Computed values

TaTi3SiC2 in #63 / WC / calculated electronic band gap: 0.00 eV
ordered Mg0.5Cd0.5 in #123 / LDA / density of states N(E) averaged over approximately EF ± 0.2 eV: 0.321 states/eV per atom / mean carrier speed at the Fermi energy: 12.57 10⁵ m/s / relative energy vs. the Pmma polymorph: 13.68 meV per atom / G_Hill: 15.11 GPa / E_VRH: 41.75 GPa / νH: 0.382
CoNi2Cu3Al6 in Pm, +3% biaxial strain in the (001) plane / PBEsol / a: 6.693 Å / b-axis lattice constant: 2.978 Å / lattice parameter c: 8.107 Å / ρ_calc: 5.828 g cm⁻³ / mean nearest-neighbour distance: 2.503 Å / minimum distance from Ni to its nearest neighbors: 2.475 Å
Cd2GeSe4 in I-42m / HSE06 / mean atomic volume: 29.1 Å^3/atom
WCoNi2 in I4/mmm / PET-OMat-S (machine-learned potential) / K0: 243 GPa
BaPdZn3 in #221, under 2 GPa / WC / calculated electronic band gap: 0.00 eV
Hg2CdO3 in #36, in the unit cell of Hg2ZnO3 / r2SCAN / calculated min. direct gap: 0.481 eV
Sn3Bi2Se3Te3 in C2/m, +1% biaxial strain in the (010) plane / r2SCAN / longest Sn bond length in the first coordination shell: 3.205 Å / out-of-plane strain normal to (010): -0.258 %
As6WO12 in #148 / HSE06 / mean atomic volume: 16.8 Å^3/atom
In2GaBNP3 in P1, +2% biaxial strain in the (010) plane / PBEsol / energy relative to the unstrained structure: 7.877 meV per atom / average in-plane stress (σxx + σyy)/2 (tensile > 0): 3.646 GPa
Pt4AgPdPb2 in #12, in the unit cell of Pt4AgPdGe2 / r2SCAN / density of states N(E) averaged over approximately EF ± 0.2 eV: 0.301 states/eV per atom
ZrNbGaC in #187 / PBEsol (remark: without LO-TO splitting) / highest phonon wavenumber at q = 0 (without LO–TO splitting): 615 cm^-1
InAl5P2As4 in P3m1, -0.5% biaxial strain in the (0001) plane / r2SCAN / average electron effective mass: 0.34 m₀
PbHgS2 in #11 / LDA / calculated min. direct gap: 0.614 eV
YSb2O4Cl in #123 / MACE-MPA-0 (machine-learned potential) / G_Hill: 38.77 GPa / E_VRH: 100.4 GPa / elastic constant C11: 182.3 GPa / elastic constant C12: 98.91 GPa / elastic constant C13: 36.30 GPa / elastic constant C33: 94.92 GPa
ordered Na2CuP0.5Sb0.5 in #38 / PBEsol / lowest q = 0 optical phonon frequency ν_opt (minus sign if imaginary): 80.49 cm^-1
Rb2AgCuTe2 in #187 / r2SCAN / reciprocal of the direction-averaged inverse hole effective mass: 0.192 m₀ / G_Hill: 16.45 GPa / E_VRH: 41.33 GPa / elastic constant C11: 70.15 GPa / elastic constant C12: 31.35 GPa
B5AlN4P2 in R3, +0.5% biaxial strain in the (0001) plane / PBE0 / calculated min. direct gap: 4.252 eV
UTi2 in Fd-3m / SevenNet-0 (machine-learned potential) / formation energy: 0.16 eV per atom
CuGeO3 in R3c / PBEsol+SOC / magnetic moment per atom: 0.20 Bohr magnetons per atom
Y2CoPdC in #123, (001) in-plane biaxial strain of +2% / PBEsol / density of states N(E) averaged over approximately EF ± 0.2 eV: 0.475 states/eV per atom / energy relative to the unstrained structure: 11.16 meV per atom / average in-plane stress (σxx + σyy)/2 (tensile > 0): 5.096 GPa
Cs2TiF2Cl4 in C2/m / r2SCAN / mean radius of the first coordination shell around the chlorine site: 2.374 Å
LaSeCl in #62 / HSE06 / a: 7.619 Å / b-axis lattice constant: 4.348 Å / lattice parameter c: 9.109 Å / ρ_calc: 5.576 g cm⁻³ / mean nearest-neighbour distance: 2.978 Å; vs measured: a = 7.606, b = 4.335, c = 9.101 Å (on the paper's own axes)
Hf3Se2Te4 in #164 / optB88-vdW / mean atomic volume: 29.4 Å^3/atom